DFT results

crystal  space group  system  lab value  theory  remark  result
CdCo₃O₄  P4̄m2, tetragonal  -  -  PBEsol  not the ground state  stiffness matrix element C44 22.02 GPa; maximum site-projected spin moment 2.290 μB
ZrSi₂Ge  I4/mmm, tetragonal  -  -  LDA  -  density of states within about 0.2 eV of the Fermi energy 0.507 states/eV per atom; Fermi velocity averaged over the Fermi surface 5.607 10⁵ m/s
HfAgCu  I4mm, tetragonal  -  -  r2SCAN  -  lowest q = 0 optical phonon frequency ν_opt (minus sign if imaginary) 128.3 cm⁻¹
Cd₄Co  I4/m, tetragonal  +2.25% (001) biaxial strain, out-of-plane dimension fixed  -  r2SCAN  doubtful; without LO-TO splitting  highest phonon wavenumber at q = 0 (without LO–TO splitting) 214 cm⁻¹
Ca₃CoC₄  C2/m, monoclinic  -  -  r2SCAN  -  lowest q = 0 optical phonon frequency ν_opt (minus sign if imaginary) 83.33 cm⁻¹
Ca₃Se₂Te  P3̄m1, trigonal  at p = 3 GPa  -  r2SCAN  -  lattice parameter a 4.223 angstrom; lattice parameter c 10.38 angstrom; mass per unit volume 4.204 g/cc; mean NN distance 2.967 angstrom; minimum first-shell distance around Ca 2.943 angstrom; largest Ca–ligand distance in the first coordination shell 3.083 angstrom
InGa₂Al₂N₅  I4̄m2, tetragonal  -  -  PBEsol  -  formation energy from the elements -0.8 eV atom⁻¹
Al₄N₃P  P3m1, trigonal  at p = 9 GPa  -  HSE06  without LO-TO splitting  highest phonon wavenumber at q = 0 (without LO–TO splitting) 833 cm⁻¹
YCd2AsO6  R3  -  -  r2SCAN  -  lowest q = 0 optical phonon frequency ν_opt (minus sign if imaginary) 80.45 cm⁻¹; mean high-frequency relative permittivity 4.316; long-wavelength index of refraction (isotropic average) 2.077; refractive index difference ne − no -0.055
La2InFeO6  R-3  -  -  r²SCAN+rVV10  not the ground state; doubtful  orientationally averaged effective hole mass (harmonic average) 1.010 m_e
CdNSe₂S  P1̄, triclinic  -  -  HSE06+D3(BJ)  -  volume 19 Å³/atom
TiNH  F4̄3m, cubic  -  -  SevenNet-0 (machine-learned potential)  without LO-TO splitting  highest phonon wavenumber at q = 0 (without LO–TO splitting) 928 cm⁻¹
MnMo₄  R3̄m, rhombohedral  -  -  HSE06  not the ground state  magnetic moment per atom 0.8 μ_B/atom
Li₂SiSe₃  Imm2, orthorhombic  -  -  LDA  -  volume 22 Å³/atom
scandium monoselenide (ScSe)  P6₃mc, hexagonal  -  ScSe (Fm-3m): volume 20.09 Å³/atom (diffraction)  PBEsol  -  volume 26 Å³/atom
VTaCO  P6̄m2, hexagonal  -  -  r2SCAN  -  formation energy from the elements -0.9 eV atom⁻¹
Ti₂Ni₂Si  Immm, orthorhombic  -  -  PET-OMat-S (machine-learned potential)  -  VRH shear modulus G 63.02 GPa; polycrystalline Young's modulus (Hill) 167.5 GPa; Poisson's ratio (Hill) 0.329; vL (polycrystal) 6.472 km s⁻¹; aggregate shear-wave velocity VS 3.270 km s⁻¹; Debye temperature ΘD from the average sound velocity 457.3 K
CsZn4P2As  P4/mmm  -  -  HSE06  -  computed band gap 0.9 eV
RbNaTiO₃  Cmcm, orthorhombic  -  -  r2SCAN  -  formation energy from the elements -2.7 eV atom⁻¹
Ti2Co  I4/mcm  -  -  BEEF-vdW  without LO-TO splitting  highest phonon wavenumber at q = 0 (without LO–TO splitting) 285 cm⁻¹
Nb2WTaC4  Cm  -  -  r2SCAN  -  ⟨d⟩ from the Ta site to its 6 NNs 2.254 angstrom
Cu₂InGaSe₄  I4̄2m, tetragonal  -  -  PBEsol  -  computed band gap 0.0 eV
antimony trisulfide (Sb₂S₃)  P1̄, triclinic  -  Sb2S3 (Pnma): smallest direct gap 1.72 eV (single crystal, optical absorption)  DSH  -  computed direct gap Eg,dir 2.869 eV
Sn₃PbSi₂  Imm2, orthorhombic  biaxially strained by +1.2% in the (100) plane  -  PET-OMat-S (machine-learned potential)  -  volume 32 Å³/atom